Calculated properties

* monoclinic Ga₃Al₅As₈ (space group #8): PBE hole mass (harmonic mean over directions) 0.150 m_e
* orthorhombic HfTiSi₂ (space group #31), Al incorporated on the Si sublattice (next to 3 Hf, 2 Si and 4 Ti), 1 in every 16 substituted: PBE density of states within about 0.4 eV of the Fermi level 0.373 states/eV per atom
* 2H-WSSe (space group P63mc), sheet, 3 layers: rev-vdW-DF2 (remark: doubtful) electron affinity 5.49 eV
* beta-H₂CdO₂, freestanding sheet, number of layers: 2: GLLB-SC computed band gap 4.49 eV [experiment: H2CdO2 (P-3m1): band gap 4.45 eV (nanostructure, 40 nm, optical absorption)]
* MgTlH3 (space group Pm-3m), Cd substituting for Tl, 1 in 8: LDA (remark: doubtful) net spin moment of the cell 0.406 μB, largest spin moment on one atom 0.109 μB
* montroydite (mercury monoxide), N incorporated on the O sublattice, 1 in every 16 substituted: SevenNet-0+D3(BJ) (machine-learned potential) substitution energy 3.27 eV
* monoclinic zirconium digermanide (space group #11): r²SCAN density of states within about 0.4 eV of the Fermi level 0.246 states/eV per atom
* orthorhombic NbSi₂C₃ (space group #36): PBE formation energy 0.00 eV per atom
* orthorhombic Ti₂SiGe (space group #47), Zn incorporated on the Si sublattice, 1 in every 8 substituted: LDA (remark: doubtful: it includes the strain energy of another functional's geometry) substitution energy 0.50 eV
* HfSSe, Cl substituting for Se (site 1 of 3) in a sheet, 1 in 9: LDA work function 5.32 eV
* B2 NiMn (space group #221), (110) facet, film thickness 8.1 Å: WC work function 4.50 eV
* triclinic titanium(III) bromide (space group #2), freestanding sheet, number of layers: 1: PBE+D3(BJ) net magnetic moment 0.25 μB per atom